DFT results

| compound | space group | lab value | method | remark | result |
|---|---|---|---|---|---|
| orthorhombic RuGa2 | Fddd | - | DFT (PBE) | - | mean atomic volume 14.5 Å^3/atom |
| ferberite (FeWO4) | - | ordered moment 4.75 μB (for Fe, at 30 K, by neutron diffraction, on a powder) | PBE+D3 | D3 may have made this false | spin magnetic moment μS on the iron atom 3.30 Bohr magnetons |